{"formula": "Ag9In2Bi", "sg": "P4/mmm", "case": "neutral In interstitial, 24-atom cell, from the pure elements", "xc": "HSE06", "remark": "doubtful: it includes the strain energy of another functional's geometry", "energy of formation [eV]": 2.33}
{"formula": "CsIO3", "sg": "Pmn21", "case": "(110) facet, t_film = 15.0 Å", "xc": "HSE06", "calculated energy gap [eV]": 4.70, "measured": "bulk CsIO3 (R3m): band gap 4.2 eV (powder)"}
{"formula": "ReW2S6", "sg": "Cm", "case": "2D form, 2L", "xc": "LDA", "calculated energy gap [eV]": 0.00}
{"formula": "β-ZrSi", "sg": "Cmcm", "case": "Mn replacing Si, on 1 of 12 sublattice sites", "xc": "SevenNet-0 (machine-learned potential)", "substitution energy [eV]": 1.51}
{"formula": "In2NiIrMg4", "sg": "P-6m2", "case": "Cd replacing Mg (next to 3 In, 3 Ir, 4 Mg and 1 Ni), on 1 of 16 sublattice sites", "xc": "HSE06", "density of states within about 0.4 eV of the Fermi energy [states/eV per atom]": 0.375}
{"formula": "In2SnBr2I2", "sg": "C2/m", "xc": "PBEsol", "formation energy [eV atom⁻¹]": -0.70}
{"formula": "Sc2Zr2Ag", "sg": "I4/mmm", "case": "neutral Ag vacancy, 25-atom cell, from the pure elements", "xc": "r²SCAN+D3(BJ)-ATM", "energy of formation [eV]": 1.38}
{"formula": "LiBaP", "sg": "P63/mmc", "case": "neutral Li vacancy, 24-atom cell, from the pure elements", "xc": "r2SCAN", "energy of formation [eV]": 1.80}
{"formula": "Sn3Ge2Si", "sg": "I-4m2", "case": "(100) facet, 4.3 Å film with H-terminated surfaces", "xc": "r2SCAN", "ionization potential [eV]": 5.05}
{"formula": "RhNiF6", "sg": "R-3", "xc": "PBEsol+SOC", "remark": "doubtful: the moment doesn't fit the electron count, so bands are partly filled on this k-mesh", "highest spin moment of any atom [Bohr magnetons]": 1.686, "maximum absolute site-resolved orbital moment m_orb [Bohr magnetons]": 0.137}
{"formula": "MoNb5Ti2", "sg": "I4/mmm", "case": "(100) facet, t_film = 9.1 Å", "xc": "r2SCAN", "γ_surf [J/m²]": 2.15}
{"formula": "TaHf3Sb4", "sg": "R3", "xc": "PET-OMat-S (machine-learned potential)", "polycrystalline transverse sound velocity [km/s]": 2.020, "Debye temperature from elastic constants [K]": 241.3}
{"formula": "Cd2Zn3Te5", "sg": "R3m", "xc": "LDA", "calculated max. energy gap near EF [eV]": 0.661, "calculated E_gap (HOMO-LUMO) [eV]": 0.661, "measured": "Cd0.4Zn0.6Te (alloy, zinc blende, F-43m): optical gap 1.7 eV (film, direct; thermally evaporated, annealed at 400 C in Ar, UV-VIS-NIR spectroscopy)"}
{"formula": "FeMnLa3Sb3O14", "sg": "R-3m", "xc": "BEEF-vdW", "remark": "doubtful: it includes the strain energy of another functional's geometry", "formation energy [eV atom⁻¹]": -2.22}
{"formula": "TaHf2Se6", "sg": "R-3", "xc": "r²SCAN+D3(BJ)", "average volume per atom [Å³ per atom]": 23.9}
{"formula": "Ga3In3P2SbAs3", "sg": "P1", "xc": "MACE-MPA-0+D3(BJ) (machine-learned potential)", "bulk modulus B [GPa]": 64}
{"formula": "Cd3O2S", "sg": "Cc", "case": "(010) surface, 11.3 Å film", "xc": "HSE06", "average nearest-neighbor distance [Å]": 2.208, "slab thickness d between the centres of the outermost atoms [Å]": 10.01, "minimum interatomic distance [Å]": 2.072}
{"formula": "MgCa2TeS2", "sg": "Immm", "xc": "HSE06", "average volume per atom [Å³ per atom]": 24.1}
{"formula": "RhFe2Zr3", "case": "(110)-oriented film, around 9 Å thick, {110} surface in the parent cubic setting, substitutional Ni on the outermost Fe sites", "xc": "HSE12", "density of states within about 0.2 eV of the Fermi energy [states/eV per atom]": 0.371, "spin polarization around the Fermi energy [%]": 22.38, "highest spin moment of any atom [Bohr magnetons]": 2.382}
{"formula": "AlCoMnB2", "sg": "Amm2", "xc": "PBEsol", "Debye temperature from elastic constants [K]": 741.2}
{"formula": "NbTa3Li3CsS12", "sg": "R-3", "xc": "MACE-MPA-0 (machine-learned potential)", "formation energy [eV atom⁻¹]": -0.88}
{"formula": "Au5Pd4", "sg": "I4/mmm", "case": "(100) facet, t_film = 8.5 Å", "xc": "PBEsol", "E_vac − EF [eV]": 5.06}
{"formula": "cotunnite PbCl2", "case": "(001) facet, t_film = 10.0 Å", "xc": "HSE06", "average nearest-neighbor distance [Å]": 2.781, "slab thickness d between the centres of the outermost atoms [Å]": 8.569, "minimum interatomic distance [Å]": 2.643}
{"formula": "AgCa2O6I", "sg": "R3", "case": "Pd replacing Ag, on 1 of 4 sublattice sites", "xc": "HSE06", "remark": "doubtful: it includes the strain energy of another functional's geometry", "substitution energy [eV]": 0.97}